formula & space group & system & functional & remark & result & lab value \\
\hline
NaBaZrF$_7$ & Pnma & - & r²SCAN & - & root-mean-square displacement of sodium atoms along a at 298 K 0.122 Å; Na rms displacement from equilibrium along b, ⟨u_b²⟩^(1/2), at 298 K 0.122 Å; u$_{rms}$ of Na along c at 298 K 0.126 Å; root-mean-square displacement of barium atoms along a at 298 K 0.091 Å; Ba rms displacement from equilibrium along b, ⟨u_b²⟩^(1/2), at 298 K 0.091 Å; u$_{rms}$ of Ba along c at 298 K 0.104 Å & - \\
Cu$_2$HgSiTe$_3$Se & Cm & conduction-band electrons & HSE06 + spin-orbit coupling & - & peak τ-scaled power factor σS²/τ at 300 K 2.8 ×10¹⁰ W/(m K² s); peak τ-scaled power factor σS²/τ at 600 K 10 ×10¹⁰ W/(m K² s); peak τ-scaled power factor σS²/τ at 900 K 22 ×10¹⁰ W/(m K² s) & - \\
Cd2Si2AsP3 & C2 & - & r²SCAN & without LO-TO splitting & maximum zone-center phonon frequency (no LO-TO splitting) 475 1/cm & - \\
LaRhF$_6$ & Fm$\bar{3}$m & - & r²SCAN & has imaginary modes & static dielectric constant κ 5.2 & - \\
Ho$_2$O$_2$(CN$_2$) & P$\bar{3}$m1 & positive charge carriers (holes) & HSE06 & - & Seebeck coefficient at 600 K and a carrier concentration of 1e+18 cm⁻³ 783 uV/K; Seebeck coefficient at 600 K and a carrier concentration of 1e+19 cm⁻³ 585 uV/K; Seebeck coefficient at 600 K and a carrier concentration of 1e+20 cm⁻³ 386 uV/K; Seebeck coefficient at 600 K and a carrier concentration of 1e+21 cm⁻³ 190 uV/K & - \\
K$_3$VO$_3$S & P2$_1$/m & positive charge carriers (holes) & r2SCAN + spin-orbit coupling & The holes are so heavy that they may hop rather than move in bands, which the calculation assumes & Seebeck coefficient at 600 K and a carrier concentration of 1e+18 cm⁻³ 799 uV/K; Seebeck coefficient at 600 K and a carrier concentration of 1e+19 cm⁻³ 600 uV/K; Seebeck coefficient at 600 K and a carrier concentration of 1e+20 cm⁻³ 401 uV/K; Seebeck coefficient at 600 K and a carrier concentration of 1e+21 cm⁻³ 199 uV/K & - \\
silver bismuth disulfide (AgBiS$_2$) & R$\bar{3}$m & - & r²SCAN & - & average ħω_LO 26 meV & - \\
Ca$_2$HfSnN$_4$ & P2/m & - & r²SCAN & - & average frequency weighted by the Ca partial VDOS 243 1/cm; average frequency weighted by the Hf partial VDOS 134 1/cm; average frequency weighted by the Sn partial VDOS 168 1/cm; average frequency weighted by the N partial VDOS 453 1/cm & - \\
CaSn4Te5 & I4/mmm & holes & HSE06 + spin-orbit coupling & - & Seebeck coefficient at 900 K and a carrier concentration of 1e+18 cm⁻³ 131 uV/K; Seebeck coefficient at 900 K and a carrier concentration of 1e+19 cm⁻³ 258 uV/K; Seebeck coefficient at 900 K and a carrier concentration of 1e+20 cm⁻³ 183 uV/K; Seebeck coefficient at 900 K and a carrier concentration of 1e+21 cm⁻³ 70 uV/K & - \\
LaGaTe$_2$ & P2$_1$/m & 300 K & r2SCAN+rVV10 & - & κ$_{ph}$ ∥ a 1.1 W/m-K; lattice thermal conductivity along [010] 1.0 W/m-K; LTC along the c-axis 1.1 W/m-K & - \\
MnTi(PO$_4$)$_2$ & P2$_1$/m & 300 K & r2SCAN+U & - & phonon thermal conductivity 5.6 W/m-K; isotopically pure lattice thermal conductivity 5.6 W/m-K; polycrystalline lattice thermal conductivity (100 nm grain size) 3.8 W/m-K; lattice thermal diffusivity α$_L$ 2.5 mm²/s; isochoric heat capacity per unit volume 2.23 MJ/(m³ K); specific-heat-weighted anharmonic phonon linewidth in percent of frequency 1.8 & - \\
Tl2CdGeTe4 & I-42m & - & r2SCAN+rVV10 and r2SCAN & - & elastic constant C$_{11}$ 38.8 GPa; elastic constant C$_{12}$ 20.0 GPa; elastic constant C$_{13}$ 17.7 GPa; elastic constant C$_{33}$ 60.9 GPa; elastic constant C$_{44}$ 13.9 GPa; elastic constant C$_{66}$ 13.2 GPa & - \\
CaAg$_2$GeSe$_4$ & I222 & - & HSE06 + spin-orbit coupling & - & intrinsic conductivity per unit relaxation time (σ/τ) at T = 300 K 4.8e-06 ×10¹⁸ per Ω m s; intrinsic conductivity per unit relaxation time (σ/τ) at T = 600 K 0.0062 ×10¹⁸ per Ω m s; intrinsic conductivity per unit relaxation time (σ/τ) at T = 900 K 0.091 ×10¹⁸ per Ω m s & - \\
TeO2 & Pmc21 & - & r2SCAN+rVV10 & has imaginary modes & lowest phonon frequency ω$_{min}$ (imaginary shown as negative) -93 1/cm; upper limit of the phonon spectrum 811 1/cm; zone-center wavenumber ν$_{LO}$ of the highest longitudinal mode 794 1/cm & - \\
CaRh$_2$O$_4$ & Pnma & 300 K & r²SCAN & - & lattice contribution to the thermal conductivity along a within one grain of size 100 nm 4.8 W/m-K; lattice thermal conductivity along the b axis within a single 100 nm grain 18 W/m-K; single-grain lattice thermal conductivity κ$_l$ (c axis, 100 nm grain) 6.2 W/m-K & - \\
KBa3NbO6 & R-3c & at 600 K & r²SCAN & - & κ$_{ph}$ ∥ a 1.5 W/m-K; lattice thermal conductivity along [010] 1.5 W/m-K; LTC along the c-axis 1.6 W/m-K & - \\
SrCaAs$_2$O$_7$ & P$\bar{1}$ & positive charge carriers (holes) & r2SCAN + spin-orbit coupling & The holes are so heavy that they may hop rather than move in bands, which the calculation assumes & Seebeck coefficient at 600 K and a carrier concentration of 1e+18 cm⁻³ 815 uV/K; Seebeck coefficient at 600 K and a carrier concentration of 1e+19 cm⁻³ 617 uV/K; Seebeck coefficient at 600 K and a carrier concentration of 1e+20 cm⁻³ 418 uV/K; Seebeck coefficient at 600 K and a carrier concentration of 1e+21 cm⁻³ 219 uV/K & - \\
Mg$_3$MnN$_4$ & Pmn2$_1$ & 300 K & r²SCAN & - & frequency at which the normalised accumulated lattice thermal conductivity for 100 nm crystallites reaches 50% 132 1/cm; frequency at which the normalised accumulated lattice thermal conductivity for 100 nm crystallites reaches 90% 267 1/cm & - \\
double perovskite Ca$_2$FeSbO$_6$ & - & - & r2SCAN+U and HSE06 & - & frequency of the strongest IR mode 617 1/cm; infrared intensity I$_{IR}$ of the strongest IR-active phonon 848 km/mol; total infrared intensity 9071 km/mol; largest ω$_{LO}$ among the polar modes 742 1/cm & - \\
LaBiAl$_2$O$_6$ & Imm2 & - & r²SCAN & - & upper limit of the phonon spectrum 769 1/cm; zone-center wavenumber ν$_{LO}$ of the highest longitudinal mode 769 1/cm; phonon band center 366 1/cm; Debye temperature from the mean phonon frequency 702 K; max. phononic bandgap width 0 1/cm; vibrational energy at 0 K 68.0 meV/atom & - \\
NaHoSe$_2$ & R$\bar{3}$m & positive charge carriers (holes) & r2SCAN + spin-orbit coupling & - & Seebeck coefficient at 900 K and a carrier concentration of 1e+18 cm⁻³ 664 uV/K; Seebeck coefficient at 900 K and a carrier concentration of 1e+19 cm⁻³ 467 uV/K; Seebeck coefficient at 900 K and a carrier concentration of 1e+20 cm⁻³ 278 uV/K; Seebeck coefficient at 900 K and a carrier concentration of 1e+21 cm⁻³ 121 uV/K & - \\
Ti$_2$ZnN MAX phase & - & - & r²SCAN & - & average on-site IFC (Ti) 234 N/m; average on-site IFC (Zn) 68 N/m; average on-site IFC (N) 262 N/m & - \\
KEuPdO$_3$ & C2/m & - & r²SCAN & - & formation enthalpy -1.94 eV/atom & - \\
europium stannate pyrochlore & - & - & r²SCAN & - & formation enthalpy -2.55 eV/atom & formation enthalpy -2889 kJ/mol (drop solution calorimetry with the oxides' enthalpies) \\